CsReF8 (P4/nmm) by r²SCAN -> calculated largest energy gap near the Fermi level 2.260 eV, calculated gap between the highest occupied and lowest unoccupied levels 2.260 eV
In5Ga2P2As5 (Cm), Cd_In (site 1 of 5), 1 in 20 by HSE -> calculated largest energy gap near the Fermi level 0.557 eV, calculated gap between the highest occupied and lowest unoccupied levels 0.000 eV
CdAl2SnO6 (R3) by HSE -> calculated largest energy gap near the Fermi level 3.944 eV, calculated gap between the highest occupied and lowest unoccupied levels 3.944 eV
magnesium selenide (MgSe) (P42/mnm) by HISS -> calculated largest energy gap near the Fermi level 4.076 eV, calculated gap between the highest occupied and lowest unoccupied levels 4.076 eV; vs expt.: MgSe (zinc blende, F-43m): band gap = 4.05 eV (300 K)
ilmenite-type ZnTiO3 (R-3), Pd substituting for Ti, 1 in 8 by HSE -> calculated largest energy gap near the Fermi level 3.696 eV, calculated gap between the highest occupied and lowest unoccupied levels 3.696 eV; vs expt.: undoped ZnTiO3 (R-3): band gap = 3.06 eV
SrInP (P3m1), V_Sr^×, 27-atom cell by HSE -> calculated largest energy gap near the Fermi level 0.622 eV, calculated gap between the highest occupied and lowest unoccupied levels 0.000 eV
Cu3Mo2O9 (P-1), Cr_Mo (site 2 of 2), 1 in 4 by PBE0 -> calculated largest energy gap near the Fermi level 3.806 eV, calculated gap between the highest occupied and lowest unoccupied levels 3.806 eV, total spin magnetic moment of the cell 5.994 Bohr magnetons, largest on-site spin moment 0.748 Bohr magnetons
HPbOI, sheet by HSEsol -> calculated largest energy gap near the Fermi level 3.330 eV, calculated gap between the highest occupied and lowest unoccupied levels 3.330 eV
Ag2SbBS4 (Pmn21), V_Sb^×, 32-atom cell by HSE -> calculated largest energy gap near the Fermi level 1.577 eV, calculated gap between the highest occupied and lowest unoccupied levels 0.000 eV
Cu2O (Pn-3m), As substituting for Cu, 1 in 16 by r2SCANh (remark: doubtful: the run may have ended in a false, metastable or unconverged electronic or spin state) -> calculated largest energy gap near the Fermi level 0.332 eV, calculated gap between the highest occupied and lowest unoccupied levels 0.000 eV, total spin magnetic moment of the cell 0.500 Bohr magnetons, largest on-site spin moment 0.135 Bohr magnetons; vs expt.: undoped Cu2O (cuprite, Pn-3m): band gap = 2.1 eV
CaIrO3-type magnesium metagermanate, Si_O (4-fold site), 1 in 30 by HSE -> calculated largest energy gap near the Fermi level 2.113 eV, calculated gap between the highest occupied and lowest unoccupied levels 2.113 eV; vs expt.: undoped MgGeO3 (Pbca): optical gap = 5.68 eV (polycrystal, 295 K, diffuse reflectance)
BaMgTe2O7 (Ama2) by HSE -> calculated largest energy gap near the Fermi level 3.932 eV, calculated gap between the highest occupied and lowest unoccupied levels 3.932 eV
Rb2MgZnF6 (P4/mmm) by evGW@r2SCAN -> calculated largest energy gap near the Fermi level 11.01 eV, calculated gap between the highest occupied and lowest unoccupied levels 11.01 eV
Te2O3F2 (P-1), P_O (site 3 of 3), 1 in 12 by HSE06+D3 -> calculated largest energy gap near the Fermi level 1.951 eV, calculated gap between the highest occupied and lowest unoccupied levels 1.951 eV, total spin magnetic moment of the cell 1 Bohr magnetons, largest on-site spin moment 0.407 Bohr magnetons
selenium (Se) (P212121), V_Se^× (site 1 of 4), 32-atom cell by r2SCAN-L -> calculated largest energy gap near the Fermi level 1.427 eV, calculated gap between the highest occupied and lowest unoccupied levels 1.427 eV; vs expt.: undoped Se (P3121): band gap = 1.79 eV
CaYO2Cl (C2/m), Br_Cl, 1 in 6 by evGW0@r2SCAN -> calculated largest energy gap near the Fermi level 5.980 eV, calculated gap between the highest occupied and lowest unoccupied levels 5.980 eV
RbHgSbSe3 (P21/c), Al_Hg, 1 in 4 by GGA-PBEsol (remark: doubtful: the k-mesh, or the interpolation on it, may be too coarse) -> calculated largest energy gap near the Fermi level 0.463 eV; vs expt.: undoped RbHgSbSe3 (P21/c): band gap = 1.7 eV (powder, diffuse reflectance)
O1-nickel dioxide, Hf_Ni, 1 in 9 by evGW0@r2SCAN -> calculated largest energy gap near the Fermi level 2.155 eV, calculated gap between the highest occupied and lowest unoccupied levels 2.155 eV
SrRuP2O8 (C2/m) by HSE (remark: doubtful) -> calculated largest energy gap near the Fermi level 1.973 eV
CsTlCl2 (R3m), Cd substituting for Tl, 25% Cd by DFT-LDA -> calculated largest energy gap near the Fermi level 1.921 eV, calculated gap between the highest occupied and lowest unoccupied levels 0.300 eV
MgCd3Zn2O6 (R3), La_Mg, 1 in 4 by r²SCAN -> calculated largest energy gap near the Fermi level 0.817 eV, calculated gap between the highest occupied and lowest unoccupied levels 0.000 eV
wurtzite gallium nitride (P63mc), Au_Ga, 1 in 18 by HSE -> calculated largest energy gap near the Fermi level 1.178 eV, calculated gap between the highest occupied and lowest unoccupied levels 0.000 eV, total spin magnetic moment of the cell 2 Bohr magnetons, largest on-site spin moment 0.544 Bohr magnetons; vs expt.: undoped GaN (hexagonal, P63mc): band gap = 3.5 eV (0 K)
PH4I (P4/nmm), Sn_P, 1 in 8 by DFT-LDA -> calculated largest energy gap near the Fermi level 3.998 eV, calculated gap between the highest occupied and lowest unoccupied levels 0.000 eV
cobalt(III) chloride (CoCl3) (C2/m), Ir_Co, 1 in 8 by rVV10 -> calculated largest energy gap near the Fermi level 0.809 eV, calculated gap between the highest occupied and lowest unoccupied levels 0.809 eV